We ran rev-vdW-DF2 on Cu3Au-type Cu$_{3}$Pt and found that its volume is 12.7 Å³ per atom.
When titanium tantalum vanadium silicide (Ti$_{2}$TaVSi$_{4}$) [Pmmm] (+1.5% uniaxial strain along [010]) is calculated with r2SCAN, the longest distance from Ta to its first shell of neighbours is 2.930 Å and the mean transverse strain is -0.300 %.
We ran r²SCAN+D3(BJ) on HgBr [I4/mmm] (on the lattice of HgI) and found that its mean distance to the nearest neighbour is 2.582 Å and its mean distance from the Br site to its first shell of neighbours is 2.582 Å.
We ran PBEsol on ruthenium cobalt nickel silicide (RuCoNiSi$_{6}$) [P3m1] and found that its formation energy is -0.46 eV per atom.
We ran MEAM (force field) on Si$_{5}$C$_{3}$ [Cm] (+1.5% shear strain between [001] and [010]) and found that its energy relative to the unstrained cell is 0.809 meV/atom and its shear stress is 1.368 GPa.
When Ru2PtNiSi4 [Pm] is calculated with MACE-MPA-0 (machine-learned potential), the shear modulus (Hill average) is 91.13 GPa and the Young's modulus (Hill average) is 235.4 GPa.
When cobalt digermanide (CoGe$_{2}$) [Cmce] is calculated with LDA (VWN), the density of states within about 0.4 eV of the Fermi level is 0.418 states/eV per atom.
We ran SCAN on alpha-cristobalite germania and found that its volume is 14.4 Å³ per atom. Experiment gives GeO2 (P42/mnm) a volume of 9.26 Å³/atom (diffraction).
We ran PBE on bismuth phosphide (BiP) [P6$_{3}$mc] and found that its volume is 32.6 Å³ per atom.
When Hf$_{3}$CN$_{2}$ [C2/m] (C2/m order with 44% unlike pairs) is calculated with AM05, the density of states within about 0.4 eV of the Fermi level is 0.243 states/eV per atom.
When scandium niobate (ScNbO$_{4}$) [Cmmm] (+1.2% biaxial strain in the (010) plane) is calculated with PBE, the longest distance from Nb to its first shell of neighbours is 2.034 Å and the strain normal to the (010) plane is -0.572 %.
When aluminum indium gold antimonide (AlInAu$_{2}$Sb$_{4}$) [P222] is calculated with r2SCAN, the volume is 24.1 Å³ per atom.
We ran PET-MAD-S 1.6 (machine-learned potential) on In$_{4}$As$_{3}$N [P$\bar{4}$3m] and found that its volume is 24.6 Å³ per atom.
We ran PBE on hafnium iron tin antimonide (HfFe$_{2}$SnSb) [I4mm] (remark: not the ground state) and found that its density is 9.172 g/cm³, its mean distance to the nearest neighbour is 2.688 Å, its lattice constant a is 3.519 Å, its lattice constant c is 15.52 Å and its mean distance from the Sn site to its 9 nearest neighbours is 3.003 Å.
When K$_{2}$OsCl$_{5}$Br [I4mm] is calculated with PBE, the calculated band gap is 0.00 eV.
We ran PBEsol on Mg2SSe [P-4m2] and found that its lattice constant a is 4.098 Å, its lattice constant c is 5.783 Å, its density is 2.730 g/cm³, its mean distance to the nearest neighbour is 2.486 Å, its shortest distance from S to its first shell of neighbours is 2.464 Å and its longest distance from S to its first shell of neighbours is 2.464 Å.